GFN1-xTB (tight binding) run on Ga5As4Sb in R3m (remark: without LO-TO splitting) finished: ω_max(Γ) = 244 cm^-1
GGA-PBEsol run on intermetallic ScZrW4 in F-43m, -0.75% isotropic strain within the (111) plane (remark: without LO-TO splitting) finished: ω_max(Γ) = 267 cm^-1
r²SCAN run on intermetallic RuRh2Ag in P3m1 (remark: without LO-TO splitting) finished: ω_max(Γ) = 253 cm^-1
r²SCAN run on rhombohedral aluminium carbide, -1% isotropic strain within the (10-10) plane (remark: without LO-TO splitting) finished: ω_max(Γ) = 912 cm^-1 [experiment: Al4C3 (R-3m): highest zone-centre phonon = 864 cm⁻¹ (the highest of six Raman-active modes, at room temperature, by Raman spectroscopy, on a powder)]